First-principles data

LDA run on rock-salt InP (space group Fm-3m) finished: volume = 19.8 Å³/atom; vs experiment: InP (F-43m): volume = 25.41 Å³/atom (diffraction)
PET-OMat-S (machine-learned potential) run on PtIr2CuAl4 (space group P4mm) finished: volume = 13.9 Å³/atom
r²SCAN run on tetragonal Ta2CoRu5 (space group No. 139), at a pressure of 1.5 GPa (remark: without LO-TO splitting) finished: highest zone-center phonon frequency = 256 cm-1
HISS run on monoclinic Zn2Sn2S3Se (space group No. 8) finished: computed band gap = 1.76 eV
r²SCAN run on monoclinic SrZnSO5 (space group No. 15) finished: computed smallest direct gap = 2.163 eV
GGA-PBEsol run on trigonal LaAgCdAs2 (space group No. 156) finished: bulk modulus = 74 GPa
GGA-PBEsol run on tetragonal FrInO2 (space group No. 122) finished: elastic Debye temperature = 184.3 K
r2SCAN+D4 run on monoclinic BaAgI3 (space group No. 12) finished: mean electronic relative permittivity = 4.110, long-wavelength refractive index (mean over directions) = 2.027
r²SCAN run on tetragonal Sc4RuAg3 (space group No. 123) finished: phonon-limited resistivity at 300 K = 18.8 μΩ cm
r2SCAN+D3(BJ) run on Mo3S4SeTe (space group Cm) finished: shortest distance from Mo to its first shell of neighbours = 2.388 Å, longest distance from Mo to its first shell of neighbours = 2.716 Å
GGA-PBEsol run on Ga4N3As (space group P3m1), +3% biaxial strain in the (10-10) plane finished: volume = 14.3 Å³/atom
mBEEF run on orthorhombic La2GaSi3 (space group No. 25) finished: density of states within about 0.2 eV of the Fermi level = 0.526 states/eV per atom
HSE run on rhombohedral Ta4W (space group No. 166), in the unit cell of V4W finished: lowest optical phonon at the zone centre (negative if imaginary) = 170.5 cm⁻¹
r²SCAN run on tetragonal Ag2MnSnSe4 (space group No. 121) finished: largest spin moment on one atom = 4.431 μB
r²SCAN run on Cu3TaSe2Te2 (space group Cmm2) (remark: without LO-TO splitting) finished: highest zone-center phonon frequency = 275 cm-1
GGA-PBEsol run on tetragonal SnSi3 (space group No. 115), at a pressure of 0.5 GPa finished: lowest optical phonon at the zone centre (negative if imaginary) = 87.39 cm⁻¹, mean lattice thermal conductivity at 300 K = 49.45 W/(m K), lattice thermal conductivity across the c axis at 300 K = 54.67 W/(m K), lattice thermal conductivity along the c axis at 300 K = 39.02 W/(m K), mean lattice thermal conductivity at 300 K with a single isotope of each element = 55.16 W/(m K)
HSE run on orthorhombic AlGa3N4 (space group No. 38) finished: formation energy = -0.74 eV/atom
B1WC run on tetragonal BeZn4S5 (space group No. 119) finished: computed smallest direct gap = 3.595 eV
GGA-PBEsol run on Nb2Ta3 (space group C2/m) finished: volume = 17.6 Å³/atom
r²SCAN run on orthorhombic Hg3S2Se (space group No. 31) finished: density = 7.591 g/cm³, mean distance to the nearest neighbour = 2.580 Å, lattice constant a = 4.246 Å, lattice constant b = 12.77 Å, lattice constant c = 6.013 Å, mean distance from the Hg site to its 4 nearest neighbours = 2.605 Å
HSE run on rhombohedral CsAlC2O6 (space group No. 148) finished: computed band gap = 6.49 eV
PET-OMAD-S (machine-learned potential) run on cubic HfAg2In (space group No. 225) finished: lowest optical phonon at the zone centre (negative if imaginary) = 110.7 cm⁻¹
PET-OMAD-S (machine-learned potential) run on monoclinic In5P4Sb (space group No. 8) finished: volume = 27.0 Å³/atom
GGA-PBEsol run on trigonal HfV2C2N (space group No. 156) (remark: without LO-TO splitting) finished: highest zone-center phonon frequency = 687 cm-1